DFT results

formula, space group, system, method, remark, result, measured
hexagonal NaAcSbH, P-6m2, -1% [0001] uniaxial strain, SevenNet-l3i5+D3(BJ) (machine-learned potential), without LO-TO splitting, maximum zone-center phonon frequency (no LO-TO splitting) 773 cm-1, -
tetragonal CsF2, I4/mmm, sheared by +5.4% between the [110] and [001] axes, GGA-PBEsol, doubtful: the differences between the cells may be largely numerical noise or rounding; without LO-TO splitting, maximum zone-center phonon frequency (no LO-TO splitting) 302 cm-1, -
BeZnTe2, R3m, +1.2% biaxial strain in the (0001) plane, PBEsol on HSE06 bands+SOC, -, isotropically averaged electron mobility μe at 300 K 166.9 cm²/Vs; mean μe in the strained plane at 300 K 148.3 cm²/Vs; electron mobility perpendicular to the strained plane at 300 K 204.1 cm²/Vs; μp at 300 K (isotropic average) 198.9 cm²/Vs; average μh in the strain plane at 300 K 234.1 cm²/Vs; hole mobility μh normal to the plane of strain at 300 K 128.6 cm²/Vs, -
rhombohedral Cd3HgSTe3, R3m, -, GGA-PBEsol, -, B0 44 GPa, -
rhombohedral BeZn3Se4, R3m, -, r2SCAN+rVV10, -, atomic volume 21.1 A^3/atom, -
tetragonal YHfSb, P4/nmm, -, GGA-PBEsol, -, basal-plane resistivity scaling figure of merit (ρ0λ) 12.12 10⁻¹⁶ Ω m²; ρλ product along [001] 40.42 10⁻¹⁶ Ω m²; VRH Poisson's ratio 0.294; polycrystalline P-wave velocity 4.143 km s⁻¹; shear sound speed (polycrystalline) 2.238 km s⁻¹; elastic Debye temperature θD 257.0 K, -
tetragonal Ta2NbRu, P4/mmm, -, HSE06 hybrid DFT, -, atomic volume 16.5 A^3/atom, -
tetragonal Ge3Si5, P-4m2, +3.6% (110) biaxial strain, r2SCAN meta-GGA, -, ΔE vs. the undeformed cell 26.45 meV/atom; average in-plane stress (σxx + σyy)/2 (tensile > 0) 5.421 GPa, -
KB2BiO6, R-3, on the lattice of KB2SbO6, HSE06+BSE, -, Eb (lowest direct exciton) 1.393 eV; lowest bright exciton energy 2.807 eV; index of refraction at 589 nm (excitons included) 2.105, -
trigonal HfNbRuN3, P312, -, r2SCAN meta-GGA, -, crystal density 10.57 g/cm³; ⟨dNN⟩ 2.212 Å; cell parameter a 5.178 Å; lattice constant c 5.610 Å; mean distance between the ruthenium site and the 6 closest atoms 2.228 Å, -
trigonal K2GeH6, P-3m1, -, PET-OMat-S+D3(BJ) (machine-learned potential), -, C44 13.63 GPa; VRH Poisson's ratio 0.205; polycrystalline P-wave velocity 4.259 km s⁻¹; shear sound speed (polycrystalline) 2.594 km s⁻¹; elastic Debye temperature θD 369.2 K, -
LiZnGe, F-43m, -, r2SCAN meta-GGA, without LO-TO splitting, maximum zone-center phonon frequency (no LO-TO splitting) 448 cm-1, -
monoclinic Pb3HgTe4, C2/m, -, optB86b-vdW, doubtful: it includes the strain energy of another functional's geometry, formation energy per atom -0.27 eV per atom, -
rhombohedral BaNiLiGa, R3m, -, DFT-LDA, doubtful: it includes the strain energy of another functional's geometry, formation energy per atom -0.23 eV per atom, -
V2AlC, R-3m, -, r2SCAN meta-GGA, -, basal-plane resistivity due to electron-phonon scattering at 300 K 43.23 μΩ cm; c-axis ρe-ph at 300 K 50.71 μΩ cm; EPC constant λ 0.687; electron mean free path (EMFP) at 300 K 2.630 nm, "V2AlC (MAX phase): resistivity 25 μΩ cm (300 K, residual resistivity ratio 7.1)"
cubic MgHf3N, Pm-3m, -, PET-OMAD-S (machine-learned potential), -, formation energy per atom -0.76 eV per atom, -
Mg5CdTe6, P31m, -, optPBE-vdW, -, formation energy per atom -0.86 eV per atom, -
orthorhombic Al2O3, Pnma, -, r2SCAN meta-GGA, "doubtful: the cells may differ in a second way, such as a distortion that only some of them made, so their differences needn't come from the stated change", crystal density 3.167 g/cm³, "Al2O3 (R-3c): density 3.98 g/cm³ (ceramic, sintered)"
HfSe, P4/nmm, -, r2SCAN meta-GGA, -, density of states within about 0.4 eV of the Fermi energy 0.434 states/eV per atom, -
triclinic Cu4Zn2SiGeSe5S3, P1, -, TM, -, direction-averaged hole mass mh (harmonic mean) 0.404 m_0, -
tetragonal ZrHf2Ru3, P4/mmm, -, HSE06 hybrid DFT, -, density of states within about 0.2 eV of the Fermi energy 0.160 states/eV per atom, -
orthorhombic YRuAl2, Cmcm, -, GGA-PBEsol, -, formation energy per atom -0.56 eV per atom, -
zircon-type HfSiO4, -, +0.5% [001] uniaxial strain, B3PW91, -, theoretical band-gap energy 7.45 eV, unstrained HfSiO4 (amorphous): band gap 6.0 eV
AgAuI2, P63/mmc, -, optB86b-vdW, -, atomic volume 35.0 A^3/atom, -
tetragonal TaRuN, P4/nmm, -, GGA-PBEsol, -, formation energy per atom -0.68 eV per atom, -
tetragonal BePbN2, I-42d, -, HLE16, -, direction-averaged hole mass mh (harmonic mean) 0.320 m_0, -
rhombohedral BaTiO3, R-3, -, PET-OMat-S (machine-learned potential), -, atomic volume 14.9 A^3/atom, BaTiO3 (R3m): volume 12.83 Å³/atom (diffraction)
cubic Rb2LiIrO6, Fm-3m, -, MS0, -, formation energy per atom -1.09 eV per atom, -
monoclinic Li2HgSiS3Se, Cm, -, WC, -, atomic volume 21.3 A^3/atom, -
rhombohedral Mg3Y2O6, R3m, -, GGA-PBEsol, -, minimum optical phonon frequency ω_min at the Γ point (imaginary modes negative) 65.80 cm-1; direction-averaged optical dielectric constant 3.621; direction-averaged n(0) 1.903; refractive index difference ne − no -0.040, -
monoclinic NaGeH, P21/m, -, GGA-PBEsol, -, formation energy per atom -0.12 eV per atom, -
tetragonal Rh4Pt, I4/m, -, AM05, -, density of states within about 0.2 eV of the Fermi energy 1.454 states/eV per atom, -